Calculations on the (10-10) Mg3Y3RhPd2 surface (P-62m, #189) (film 6.3 angstroms in thickness) with optPBE-vdW (remark: doubtful) yield a density of electronic states g(E) within roughly 0.2 eV on either side of the Fermi level of 0.685 states/eV per atom.

With HSE06+D3, we obtain for a freestanding sheet of magnesium metagermanate (MgGeO3) (P21/m, #11) (1L) a calculated band gap Eg of 5.77 eV. In experiments on bulk MgGeO3 (Pbca), the optical gap is 5.68 eV (polycrystal, 295 K, diffuse reflectance).